Ag3SbS4 in I-42m by DFT-r2SCAN -> formation energy -0.18 eV/atom
Fe₂OsC₆N₆ in P-31m, non-spin-polarized by DFT-r2SCAN -> formation energy 0.36 eV/atom
Mn₃K₄O₈ in Pn-3m by r²SCAN+U -> formation energy -1.74 eV/atom
Cs4PdBr2 in I-42d by r²SCAN+rVV10 -> formation energy -1.14 eV/atom
RuGa2 in Fddd by DFT-r2SCAN -> formation energy -0.44 eV/atom; vs experiment: formation enthalpy = -123 kJ/mol (powder, high-temperature direct synthesis calorimetry)
NbTiO₄ in I4₁md by r²SCAN+U -> formation energy -3.11 eV/atom
BeCN₂ in P6₃mc by r²SCAN+rVV10 -> formation energy -0.52 eV/atom
rhombohedral AsI₃ by r²SCAN+D4 -> formation energy -0.20 eV/atom; vs experiment: formation enthalpy = -58.2 kJ/mol (D0_5, trigonal, 298 K)
Li3Zn2B2O5(BO3) in Cm by DFT-r2SCAN -> formation energy -2.29 eV/atom
CaGeN in P4/nmm by DFT-r2SCAN -> formation energy -0.78 eV/atom
SnMgNa₂Se₄ in Pmn2₁ by r²SCAN+rVV10 -> formation energy -1.02 eV/atom
Bi₂TmO₄I in P4/mmm by r²SCAN+rVV10 -> formation energy -2.17 eV/atom
MoCoRa₂O₆ in Fm-3m by r²SCAN+U -> formation energy -2.40 eV/atom
Pt₃Ni₃Ge₂Si in P-62m by DFT-r2SCAN -> formation energy -0.46 eV/atom
Ir₂U₃Si₄ in C2/m by DFT-r2SCAN -> formation energy -0.70 eV/atom
AlFe₄CoO₈ in P-1 by r²SCAN+U -> formation energy -1.91 eV/atom
Al₃LiP₂S₂ in F-43m by DFT-r2SCAN -> formation energy -0.96 eV/atom
BeMnSi in Imm2, non-spin-polarized by DFT-r2SCAN -> formation energy -0.05 eV/atom
SrSi₂ in P6/mmm by DFT-r2SCAN -> formation energy -0.36 eV/atom; vs experiment: SrSi2 (I41/amd): formation enthalpy = -120.9 kJ/mol (298 K, Knudsen effusion mass spectrometry and weight loss)
TiBeNaCl₇ in P-1, non-spin-polarized by r²SCAN+U -> formation energy -1.75 eV/atom
K2ZrF6 in C2/c by DFT-r2SCAN -> formation energy -3.70 eV/atom
ThCuRbS₃ in Cmcm by DFT-r2SCAN -> formation energy -1.70 eV/atom
AcSiO₂N in Cmc2₁ by DFT-r2SCAN -> formation energy -2.77 eV/atom
K2MnBr6 in P4/mnc by r²SCAN+rVV10 -> formation energy -1.35 eV/atom